Compound & Symmetry & Case & Method & Computed minimum direct band gap [eV] & experiment \\
\hline
2H-SnS2 & P-3m1 & at 3 GPa & rev-vdW-DF2 & 1.395 & SnS2 (P-3m1) at ambient pressure: smallest direct gap = 2.88 eV (optical measurement) \\